Calculated properties

Formula & Space group & Case & expt. & Method & Remark & Mean atomic volume [Å3/atom] \\
\hline
NbIrGa$_5$ & P4/mmm, no. 123 & - & - & LDA & - & 16 \\
Al$_3$B$_2$Sb$_5$ & I$\bar{4}$m2, no. 119 & - & - & r2SCAN & - & 25 \\
Tl$_3$SeO$_4$F & I4/mcm, no. 140 & -1.2% [001] uniaxial strain & - & r2SCAN & - & 19 \\
CdTe & Pnma, no. 62 & - & CdTe (F-43m): volume 34.01 Å³/atom (diffraction) & rev-vdW-DF2 & - & 34 \\
CdScPdNi & F$\bar{4}$3m, no. 216 & - & - & PET-OMat-S (machine-learned potential) & - & 17 \\
tetragonal SrZrO$_3$ & I4/mcm, no. 140 & at a pressure of 3 GPa & SrZrO3 (Pnma) at ambient pressure: volume 13.79 Å³/atom (diffraction) & PBEsol & - & 13 \\
LiMgPdPb & F$\bar{4}$3m, no. 216 & - & - & HSE06 & - & 18 \\
ZrPd$_2$O$_6$ & P$\bar{3}$1m, no. 162 & - & - & LDA & - & 11 \\
Ti$_8$Co & I4/mmm, no. 139 & at a pressure of 12 GPa & - & r2SCAN & - & 15 \\
ZrNbMo2Cr4C4 & I4mm & at 5 GPa & - & r2SCAN & - & 11 \\
eta-AuSn4 & Ccce & -1% biaxial strain in the (001) plane & unstrained AuSn4 (Aea2): volume 24.84 Å³/atom (diffraction) & PET-MAD-S 1.6 (machine-learned potential) & - & 25 \\
CsH & Pm-3m & - & CsH (Fm-3m): volume 32.40 Å³/atom (diffraction) & r2SCAN & - & 28 \\
ordered Cd$_{0.5}$Hg$_{0.5}$S$_{0.5}$Se$_{0.5}$ & P222$_1$, no. 17 & - & - & r2SCAN & - & 28 \\
CsCl-type RuAl & - & - & volume 13.39 Å³/atom (diffraction) & r2SCAN-L & - & 13 \\
Zn$_2$CdSnO$_4$ & Imm2, no. 44 & - & - & SevenNet-0 (machine-learned potential) & - & 17 \\
Fe$_8$Li$_3$ZnGe$_4$ & I4/mmm, no. 139 & - & - & PBEsol & - & 12 \\
LuGaB$_2$O$_6$ & R$\bar{3}$, no. 148 & - & - & SevenNet-0 (machine-learned potential) & - & 10 \\
AsOF & Pnma, no. 62 & - & - & PBEsol+D3(BJ) & - & 13 \\
Co$_2$Mg$_3$ & P$\bar{3}$m1, no. 164 & - & - & rMS-RPBEl & doubtful & 18 \\
Ag3PSe4 & P-43m & - & - & HSE06 & - & 26 \\
Rb$_2$K$_2$AuBr$_2$Cl & P2/m, no. 10 & (001) in-plane biaxial strain of +1.2% & - & BEEF-vdW & - & 42 \\
alpha-cristobalite GeO2 & P41212 & - & GeO2 (P42/mnm): volume 9.23 Å³/atom (diffraction) & r2SCAN & - & 15 \\
Ni6CuAgGa4 & I4/mmm & - & - & PBEsol & - & 12 \\
CaZn3In & I4mm & -2% biaxial strain in the (100) plane & - & r2SCAN & - & 20 \\